{"formula": "tetragonal indium monobismuthide (InBi)", "sg": "P4/nmm, No. 129", "xc": "DFT-PBE", "average volume per atom [A^3/atom]": 31, "experiment": "volume 29.88 Å³/atom (diffraction)"}
{"formula": "HfZrC2", "sg": "P-6m2", "case": "(11-20) surface, 5.0 Å film", "xc": "DFT-PBEsol", "γ_surf [J m⁻²]": 3.6}
{"formula": "monoclinic AgCu2Sn", "sg": "P2_1/m, No. 11", "xc": "PET-OMAD-S (machine-learned potential)", "lowest optical phonon frequency at Γ (imaginary shown as negative) [1/cm]": 63.61}
{"formula": "In3GaP4", "sg": "Cm", "case": "(010) surface, 8.1 Å film", "xc": "HSE06@PBE", "theoretical energy band gap [eV]": 2.2, "experiment": "In0.75Ga0.25P (P63mc): band gap 1.6 eV (nanostructure, 10 K, photoluminescence assigned to band-to-band emission)"}
{"formula": "indium(III) phosphide (InP)", "case": "(110) slab, 16.9 Å thick", "xc": "DFT-PBE", "γ_surf [J m⁻²]": 0.6, "experiment": "surface energy 0.86 J/m² (single crystal, (110) face, indentation bend fracture)"}
{"formula": "orthorhombic dilithium metasilicate (Li2SiO3)", "sg": "Cmc2_1, No. 36", "xc": "rigid-ion Morse (force field)", "average volume per atom [A^3/atom]": 10, "experiment": "volume 9.84 Å³/atom (diffraction)"}
{"formula": "orthorhombic W2MoSi6", "sg": "C222, No. 21", "xc": "DFT-r2SCAN", "remark": "doubtful: it includes the strain energy of another functional's geometry", "formation enthalpy [eV/atom]": -0.3}
{"formula": "α-quartz SiO2", "sg": "P3221", "case": "(0001) surface, 5.5 Å film", "xc": "DFT-PBEsol", "electron affinity χ [eV]": 4.9, "experiment": "SiO2 (amorphous): electron affinity 0.9 eV (298 K)"}
{"formula": "wurtzite indium(III) antimonide", "case": "(11-20) slab, 9.2 Å thick", "xc": "DFT-PBEsol", "average distance from each atom to its closest neighbor [angstrom]": 2.803, "height difference between the highest and lowest nuclei in the film [angstrom]": 7.444, "minimum nearest-neighbour distance [angstrom]": 2.789}
{"formula": "orthorhombic Mn2Co", "sg": "Fmmm, No. 69", "case": "(001) slab, 6.0 Å thick", "xc": "MACE-MPA-0 (machine-learned potential)", "γ_surf [J m⁻²]": 2.9}
{"formula": "orthorhombic TaNbN2", "sg": "Imm2, No. 44", "case": "(100) slab, 8.7 Å thick", "xc": "SevenNet-0 (machine-learned potential)", "γ_surf [J m⁻²]": 2.4}
{"formula": "hexagonal tantalum mononitride (TaN)", "sg": "P6_3/mmc, No. 194", "xc": "AM05", "DOS near E_F (about ±0.2 eV) [states/eV per atom]": 0.170, "mean magnitude of the group velocity on the Fermi surface [10⁵ m/s]": 4.441}
{"formula": "InTe", "sg": "P63/mmc", "xc": "DFT (LDA)", "formation enthalpy [eV/atom]": -0.3, "experiment": "InTe (I4/mcm): formation enthalpy -17.2 kcal/mol (298 K)"}
{"formula": "zinc blende ZnS", "sg": "F-43m, No. 216", "case": "(110) slab, 3.9 Å thick", "xc": "HSE06@PBE", "theoretical energy band gap [eV]": 4.0, "experiment": "bulk ZnS (cubic, F-43m): band gap 3.8 eV (single crystal)"}
{"formula": "perovskite-type rubidium niobate", "sg": "Amm2, No. 38", "case": "neutral vacancy on the niobium sublattice, 30-atom simulation cell", "xc": "DFT-PBEsol", "total magnetization of the cell [Bohr magnetons]": 1, "largest single-site spin moment (m_max) [Bohr magnetons]": 0.309}
{"formula": "SnGe", "sg": "Pmma", "xc": "DFT-PBE", "remark": "doubtful", "DOS near E_F (about ±0.2 eV) [states/eV per atom]": 0.107}